Al6P5As (C222, No. 21), under an applied pressure of 2 GPa | M11-L | calculated E_g^dir 2.407 eV
PdNb2S4Se2 (C2/m), -0.5% uniaxial strain along [010] | HSE06+D3(BJ) | volume 18.6 A^3/atom
InGa2As2Sb (P3m1, No. 156) | PBEsol0 (remark: doubtful) | calculated E_g^dir 0.229 eV
cotunnite-type calcium hydride (Pnma, No. 62) | r2SCAN | volume 11.8 A^3/atom [lab value: volume 11.98 Å³/atom (diffraction)]